Calculated properties

orthorhombic Ca2SnO4 in Pbam, no. 55, under +1.2% shear between [100] and [010] | DFT-PBEsol | mean nearest-neighbour distance: 2.157 angstrom | shortest center-to-vertex distance in the Ca coordination polyhedron: 2.335 angstrom | maximum first-shell Ca–neighbour separation r_max: 2.776 angstrom
wurtzite InN | vdW-DF-cx | formation enthalpy: -0.03 eV per atom; vs observed: formation enthalpy = -17.6 kJ/mol (wurtzite, 298 K)
hexagonal Na8InHg3Pb4 in P-6m2, no. 187, ε_biax = +1.5% in the (0001) plane | DFT-PBE | unit-cell parameter a: 5.333 angstrom | c: 20.30 angstrom | density: 5.745 g cm⁻³ | mean nearest-neighbour distance: 3.228 angstrom | shortest center-to-vertex distance in the Hg coordination polyhedron: 3.079 angstrom | maximum first-shell Hg–neighbour separation r_max: 3.723 angstrom
face-centered cubic Nb | PET-OMat-S (machine-learned potential) | cell volume per atom: 18.9 A^3/atom; vs observed: Nb (Im-3m): volume = 17.98 Å³/atom (diffraction)
rhombohedral Bi2MnFeO6 in R3, no. 146 | vdW-DF-cx | density of states N(E) averaged over approximately E_F ± 0.2 eV: 0.405 states/eV per atom | spin polarization P close to the Fermi level: -97.15 % | largest atomic spin magnetic moment: 3.512 μ_B
rock-salt PbSe in Fm-3m, +2% biaxial strain in the (001) plane, other dimensions held | DFT-PBEsol | calculated E_g: 0.39 eV; vs observed: unstrained PbSe (halite, Fm-3m): band gap = 0.27 eV
SiGeO4 in P1, at 2 GPa | SCAN (remark: doubtful) | orientationally averaged effective hole mass (harmonic average): 3.230 m0
ZnGeN2 in P21/c, -1.5% biaxial strain in the (001) plane | DFT-PBEsol | maximum first-shell Zn–neighbour separation r_max: 2.051 angstrom | out-of-plane strain normal to (001): 1.110 %